Simulation summary

InAlPAs in R3m by GGA-PBEsol (remark: without LO-TO splitting) → highest optical phonon frequency at Γ 377 1/cm
t-ZrO$_{2}$, +2% biaxial strain in the (001) plane, other dimensions held by GGA-PBE (remark: without LO-TO splitting) → highest optical phonon frequency at Γ 594 1/cm; vs experimental value: unstrained ZrO2 (tetragonal, P42/nmc): highest zone-centre phonon = 648 cm⁻¹ (powder, Raman spectroscopy)
CsGeI$_{2}$Br in Pmmm, +1% biaxial strain in the (001) plane by r2SCAN meta-GGA (remark: without LO-TO splitting) → highest optical phonon frequency at Γ 135 1/cm
GaAl$_{5}$P$_{6}$ in Pmm2, on the lattice of GaAl5As6 by GGA-PBEsol (remark: without LO-TO splitting) → highest optical phonon frequency at Γ 400 1/cm
SnCdSeTe in R3m by rVV10 (remark: without LO-TO splitting) → highest optical phonon frequency at Γ 125 1/cm
ordered In$_{0.5}$Ga$_{0.5}$As$_{0.5}$Sb$_{0.5}$ in Pmm2, +0.75% biaxial strain in the (001) plane by GGA-PBEsol (remark: without LO-TO splitting) → highest optical phonon frequency at Γ 224 1/cm
SiGe in P3m1, +3.6% uniaxial strain along [11-20] by PET-OMat-S (machine-learned potential) (remark: without LO-TO splitting) → highest optical phonon frequency at Γ 459 1/cm; vs experimental value: Si0.5Ge0.5 (diamond-type random alloy, Fd-3m): highest zone-centre phonon = 490 cm⁻¹ (film, 300 K, Raman scattering)
WMoS4, sheet, +0.5% biaxial strain in its plane by GFN1-xTB (tight binding) (remark: without LO-TO splitting) → highest optical phonon frequency at Γ 430 1/cm
cubic AlP by r²SCAN+D3(BJ) (remark: without LO-TO splitting) → highest optical phonon frequency at Γ 446 1/cm; vs experimental value: zone-centre TO phonon = 54.6 meV, or 440 cm⁻¹ (300 K)
CuPt-ordered InGaAs2 in R3m, +2.4% biaxial strain in the (0001) plane by GGA-PBE (remark: without LO-TO splitting) → highest optical phonon frequency at Γ 231 1/cm
Hf$_{2}$Ru$_{5}$N$_{7}$ in C2/m by PET-OMAD-S (machine-learned potential) (remark: without LO-TO splitting) → highest optical phonon frequency at Γ 590 1/cm
LaCo$_{3}$Si$_{2}$ in P6/mmm by WC (remark: without LO-TO splitting) → highest optical phonon frequency at Γ 424 1/cm
ZrAlMo$_{4}$N$_{6}$ in P-3m1 by SevenNet-0 (machine-learned potential) (remark: without LO-TO splitting) → highest optical phonon frequency at Γ 782 1/cm
Ti$_{2}$Ag in I4/mmm, +3% uniaxial strain along [110], other dimensions held by DFT-LDA (remark: without LO-TO splitting) → highest optical phonon frequency at Γ 292 1/cm
In4P3Sb in Amm2 by GFN1-xTB (tight binding) (remark: without LO-TO splitting) → highest optical phonon frequency at Γ 328 1/cm
K2HgTiTe4 in I-42m by GGA-PBE (remark: without LO-TO splitting) → highest optical phonon frequency at Γ 254 1/cm